CuO (Cmce), started as Cmc21 by r2SCAN+rVV10 (remark: doubtful: differences from other cells or methods may come from unequal k-meshes, smearings or other settings) -> DOS near EF (about ±0.2 eV) 0.689 states/eV per atom, ΔE relative to Cmce 2.60 meV per atom
Cs2AgIrCl6 (Fm-3m, No. 225) by DFT (r2SCAN) -> atomic volume 27 Å^3/atom
Mo2NiCuAl4 (Amm2, No. 38) by r2SCAN+rVV10 -> DOS near EF (about ±0.2 eV) 0.558 states/eV per atom
Ti3ZnN2 (P63/mmc, No. 194) by PET-MAD-S 1.6 (machine-learned potential) (remark: without LO-TO splitting) -> highest-frequency Γ mode without LO–TO splitting 574 cm⁻¹
Zr4MoN3 (P63/mmc, No. 194) by DFT (LDA) -> DOS near EF (about ±0.4 eV) 0.616 states/eV per atom
TiFeCoSi (P4222, No. 93) by DFT (PBEsol) -> DOS near EF (about ±0.4 eV) 0.695 states/eV per atom, near-EF spin polarization 25.33 %, largest local spin magnetic moment μ_spin 0.544 μB
PbGe4O9 (C2, No. 5) by DFT (r2SCAN) -> heat of formation -1.7 eV per atom
ordered CuAl0.5Ga0.5O2 (R-3m, No. 166) by MACE-MPA-0+D3(BJ) (machine-learned potential) -> bulk modulus B 162 GPa
TiVO4 (Pmc21, No. 26) by DFT (r2SCAN) -> heat of formation -2.9 eV per atom
C14H8Fe2N6O4S4 (P-1, No. 2), at 8 GPa by rVV10 -> atomic volume 10 Å^3/atom; vs measured: C14H8Fe2N6O4S4 (P-1) at ambient pressure: volume 12.81 Å³/atom (273 K, diffraction)
Co2CrGaO6 (R3) by HSE03 -> largest local spin magnetic moment μ_spin 2.818 μB, median ħω of optical transitions 4.293 eV
Zr3VIn2C2 (P3m1, No. 156) by hybrid DFT (HSE06) -> heat of formation -0.7 eV per atom
Sr4BiSbBr2 (P21/m, No. 11) by hybrid DFT (HSE06) -> calculated bandgap energy 1.3 eV
Bi2Te3 (I41md) by DFT (r2SCAN) (remark: doubtful: it relaxed to a cell whose proportions differ from the given one's by over 8%) -> heat of formation 0.0 eV per atom; vs measured: Bi2Te3 (R-3m): formation enthalpy -77.4 kJ/mol (298 K)
Na8SF6 (R-3, No. 148), on the lattice of Ag8SF6 by DFT (r2SCAN) -> mean nearest-neighbor separation 2.202 angstrom, mean distance between the Na site and its first-shell neighbors 2.313 angstrom
ScVCu4Ga2 (P4/mmm, No. 123) by LDA (VWN) (remark: not the ground state) -> total magnetic moment per atom 0.3 μB/atom
CdHgO2 (I-42d) by hybrid DFT (HSE06) -> calculated bandgap energy 0.0 eV
PbTe (P63/mmc, No. 194), +2% uniaxial strain along [0001], other dimensions held by MACE-MPA-0 (machine-learned potential) -> energy difference ΔE with respect to the unstrained lattice 2.954 meV per atom, uniaxial tensile stress (negative in compression) 1.308 GPa
ordered TiP0.5Sb0.5 (P63/mmc, No. 194) by LDA+SOC -> DOS near EF (about ±0.2 eV) 0.335 states/eV per atom
LaSeH (P-6m2, No. 187) by GW (G0W0 from r2SCAN) (remark: doubtful: the result may have an error that comes from the set-up or the analysis) -> median ħω of optical transitions 6.766 eV
C8H20AsLiO4 (C2/c), at 12 GPa by rVV10 -> total magnetic moment per atom 0.1 μB/atom
berndtite (SnS2) (P-3m1, No. 164), +3.6% shear strain between [1-100] and [11-20] by GLLB-SC -> electron effective mass m* 0.49 mₑ
MgTa2S4 (Pnnm, No. 58) by PET-OMat-S (machine-learned potential) -> heat of formation -1.2 eV per atom
WNi2Si2 (I4/mmm, No. 139) by SCAN (remark: doubtful: it includes the strain energy of another functional's geometry) -> heat of formation -0.2 eV per atom
NbRuCo4 (F-43m, No. 216) by DFT (PBEsol) -> heat of formation -0.1 eV per atom
C15H26O3S (P1, No. 1), at 0.5 GPa by MACE-MPA-0+D3(BJ) (machine-learned potential) -> atomic volume 9 Å^3/atom; vs measured: C15H26O3S (P1) at ambient pressure: volume 8.56 Å³/atom (293 K, diffraction)
Pt3TeSe3S2 (Cm, No. 8), -3% biaxial strain in the (010) plane by DFT (PBEsol) -> DOS near EF (about ±0.2 eV) 0.232 states/eV per atom, energy difference ΔE with respect to the unstrained lattice 14.82 meV per atom, mean in-plane stress (negative in compression) -3.916 GPa
SrMg2Ag4 (I4/mmm), +2% uniaxial strain along [110] by DFT (r2SCAN) -> mean strain normal to the load axis -0.584 %
Sc9Al3SO2 (P-3m1, No. 164) by DFT (PBEsol) -> atomic volume 18 Å^3/atom
W3VS8 (P-6m2, No. 187) by r2SCAN+D3(BJ) -> DOS near EF (about ±0.4 eV) 0.103 states/eV per atom, near-EF spin polarization -49.92 %, largest local spin magnetic moment μ_spin 0.949 μB
In4Ga2Se5S (P3m1, No. 156), at 2 GPa by HSE06+D3 -> calculated bandgap energy 1.3 eV
Nb2VW3 (P4/mmm, No. 123) by RPA@r2SCAN -> heat of formation 0.0 eV per atom